Calculated properties

r2SCAN meta-GGA predicts that the point defect V<sub>Co</sub> (q = 0) in Ta-Mn-Co compound TaMnCo<sub>2</sub> in No. 225 (32-atom cell, from the pure elements) has a formation enthalpy of 2.2 eV.

BLYP predicts that Ta substituting for Hf (site 3 of 3) in Hf5Ti2C7 in P-1 (1 in 10) (remark: doubtful: it includes the strain energy of another functional's geometry) has a ΔE<sub>sub</sub> of 0.4 eV.

r2SCAN meta-GGA predicts that Sn<sub>3</sub>Si<sub>3</sub>Ge<sub>8</sub> in No. 8 (remark: doubtful: the gap is so narrow that the bands may be crossed or inverted) has a computed band gap E<sub>g</sub> of 0.1 eV.

DFT (PBEsol) predicts that the point defect In<sub>Au</sub> (next to 9 Au, 1 La and 4 Zn) in La-Au-Zn compound LaAu<sub>7</sub>Zn<sub>5</sub> in No. 5 (1 in 14) has a ΔE<sub>sub</sub> of 0.0 eV.

r2SCAN+rVV10 predicts that the point defect Ru<sub>Ti</sub> in titanium sulfide TiS<sub>3</sub> in No. 11 (1 in 8) has a computed maximum gap around the Fermi energy of 0.838 eV and a computed energy separation between the highest filled and lowest empty states of 0.838 eV. As measured, undoped TiS3 (P21/m) has a band gap of 0.9 eV (77 K, photocurrent spectroscopy).

GAM predicts that the In (001) surface in No. 213 (8.1 Å film) has a work function of 3.8 eV. In the lab, In (I4/mmm) shows a work function of 4.2 eV (clean surface in vacuum).

DFT (PBEsol) predicts that the (001) surface of Cr-Ir compound CrIr<sub>4</sub> in No. 87 (9.4 Å film) has a net magnetic moment μ of 0.3 Bohr magnetons per atom.

r2SCAN+rVV10 gives the (100) surface of Pt-Ni-Cu-Al compound Pt<sub>2</sub>Ni<sub>2</sub>Cu<sub>5</sub>Al in No. 5 (4.2 Å film) (remark: doubtful: it includes the strain energy of another functional's geometry) a surface formation energy of 1.9 J/m².

r2SCAN-L predicts that a sheet of IrNiSe4 in C2/m (3 layers) has a density of states within about 0.2 eV of the Fermi energy of 0.555 states/eV per atom.

DFT (PBEsol) gives the (10-11) surface of Ag2Al3 in R-3m (7.6 Å film) a work function of 4.3 eV.

rev-vdW-DF2 gives Mo<sub>4</sub>S<sub>3</sub>Te<sub>5</sub> in No. 1 a computed maximum gap around the Fermi energy of 0.299 eV and a computed energy separation between the highest filled and lowest empty states of 0.299 eV.

DFT (PBEsol) gives the Sr-Mg-Ga-Sn compound Sr<sub>2</sub>Mg<sub>3</sub>GaSn<sub>4</sub> in No. 115 a density of states within about 0.4 eV of the Fermi energy of 0.295 states/eV per atom.

HSE06 hybrid DFT gives a slab model of the (100) surface of calcium iron nickel arsenide CaFeNiAs<sub>2</sub> (about 8 Å thick, with Bi for the outermost As) a computed band gap E<sub>g</sub> of 0.0 eV.

DFT (PBEsol) gives the point defect V<sub>Mo</sub> (q = 0) in Mo-Cr compound Mo<sub>3</sub>Cr in No. 223 (32-atom cell, Mo-rich) a formation enthalpy of 3.6 eV.

r2SCAN meta-GGA predicts that the VNbCSn (11-20) surface in No. 187 (7.9 Å film) has a computed band gap E<sub>g</sub> of 0.0 eV.

r2SCAN meta-GGA gives Li substituting for Mg (site 1 of 2) in MgBiO3 in R3 (1 in 8) a ΔE<sub>sub</sub> of 2.9 eV.

r2SCAN meta-GGA gives the point defect I<sub>Se</sub> in magnesium aluminum selenide MgAl<sub>2</sub>Se<sub>4</sub> in No. 82 (1 in 20) a ΔE<sub>sub</sub> of 2.8 eV.

HSE06 hybrid DFT gives the point defect Ta<sub>W</sub> in W-Rh-Ga compound W<sub>2</sub>Rh<sub>9</sub>Ga in No. 123 (1 in 8) a density of states within about 0.4 eV of the Fermi energy of 0.410 states/eV per atom.

MS-PBEl gives Y4Ni3Bi8 in P-4m2 a density of states within about 0.4 eV of the Fermi energy of 0.544 states/eV per atom.

PET-OMat-S (machine-learned potential) predicts that the hafnium titanium palladium antimonide Hf<sub>2</sub>Ti<sub>4</sub>PdSb in No. 6 has a K<sub>0</sub> of 118 GPa.

DFT (PBEsol) gives the (10-10) surface of barium copper phosphide Ba<sub>2</sub>Cu<sub>6</sub>P<sub>3</sub> in No. 189 (13.3 Å film) a surface formation energy of 0.6 J/m².

DFT (PBEsol) predicts that Zr4CuAs in P4/mcc has a density of states within about 0.4 eV of the Fermi energy of 0.898 states/eV per atom, a Voigt–Reuss–Hill shear modulus of 54.15 GPa, a VRH Young's modulus of 142.2 GPa, a second-order elastic constant C<sub>11</sub> of 198.0 GPa, a second-order elastic constant C<sub>12</sub> of 91.55 GPa and a second-order elastic constant C<sub>13</sub> of 93.47 GPa.

HSE12 gives Cl substituting for C (next to 3 Hf, 1 Nb and 2 V) in VHf2NbC4 in P-1 (1 in 16) a density of states within about 0.4 eV of the Fermi energy of 0.160 states/eV per atom.

DFT-LDA predicts that a 2D slab of Ni<sub>2</sub>SeS<sub>3</sub> has an electron affinity χ of 5.1 eV.